Simulation summary

Formula  Space group  Method  Remark  Result  experiment
C21H15NO3  P-1  HSE06 hybrid DFT  -  calculated smallest direct gap 2.75 eV; calculated E_gap with SO coupling 2.75 eV  -
LiLuOSe  P4/nmm  r2SCAN meta-GGA  -  calculated smallest direct gap 3.11 eV  -
Mg3Mn5O16B4  P1  r2SCAN+U  -  E_f -2.54 eV/atom  -
Bi5InTi3  P6/mmm  r2SCAN+rVV10  elastically unstable  density 8.59 g/cm^3  -
SnNi9V2  P4/mmm  r2SCAN meta-GGA  -  CIE L* 85; a* value 1; yellowness (b*) 1; chroma in the CIE L*a*b* colour space 1  -
YRh2Si2  P4/nmm  r2SCAN meta-GGA  -  hyperbolic bandwidth 0.00 eV; average interband ε₂ between 800 and 2500 nm 38  -
GaAg4Y5  P4/mmm  r2SCAN meta-GGA  -  σ_abs/V for a small spherical nanoparticle in water at λ = 400–700 nm 26 μm²/μm³; σ_abs/V for a small spherical nanoparticle in water at λ = 700–1350 nm 7.6 μm²/μm³  -
Sn3In4O12  P-1  HSE06 hybrid DFT  -  calculated smallest direct gap 2.80 eV; calculated E_gap with SO coupling 2.76 eV; calculated lowest direct bandgap including spin-orbit interaction 2.80 eV  Sn3In4O12 (R-3): optical gap = 3.5 eV (rough estimate from transmission spectrum, degenerate n-type sputtered film, optical transmission); Sn3In4O12 (alloy, R-3): optical gap = 3.8 eV (film, UV absorption edge)
MoTi2Ge  P4/mmm  r2SCAN meta-GGA  -  unscreened Drude plasma energy 3.86 eV; minimum unscreened plasma energy over polarizations 3.60 eV; lowest plasmon excitation energy 19.12 eV; absorptance averaged over the solar spectrum in the opaque limit 42 %; luminous transmittance of a 10 nm thick film 16 %; hyperbolic bandwidth 0.00 eV  -
MoW5V4  C2/m  r2SCAN meta-GGA  -  worst-axis ρ_0λ 9.89 ×10⁻¹⁶ Ω m²  -
NpYLaO6  P-31c  r2SCAN+U  -  total magnetic moment per atom 0.11 Bohr magnetons per atom  -
CoTe2  P6_3mc  r2SCAN+rVV10  -  Re ε_r at 633 nm wavelength 2.1; ε_2 at 633 nm 16  -
YLiFr2I6  Fm-3m  r2SCAN+rVV10 shifted to the HSE06 gap  -  refractive index extrapolated to infinite wavelength 1.97; electronic dielectric constant 3.87; refractive index at a wavelength of 589 nm 2.03; Abbe's number 19; threshold energy for direct absorption of 1 per micrometer 4.17 eV; calculated absorption onset relative to the band gap 0.17 eV  -
Al4Au6Ca  P-6m2  r2SCAN meta-GGA  -  worst-axis ρ_0λ 15.2 ×10⁻¹⁶ Ω m²  -
In6Pd  P4/mmm  r2SCAN meta-GGA  -  4d orbital population per Pd atom (occupied states) 9.3; E_F-referenced center of mass of the occupied Pd 4d partial DOS -3.47 eV; 5s orbital population per In atom (occupied states) 1.2; E_F-referenced center of mass of the occupied In 5s partial DOS -4.88 eV; 5p orbital population per In atom (occupied states) 1.8; E_F-referenced center of mass of the occupied In 5p partial DOS -3.54 eV  -
Sn2TiTlCl8  P-1  r2SCAN+U+rVV10  -  shortest Ti–Cl bond length 2.37 Å; shortest Sn–Cl bond length 2.58 Å; shortest Tl–Cl bond length 3.13 Å  -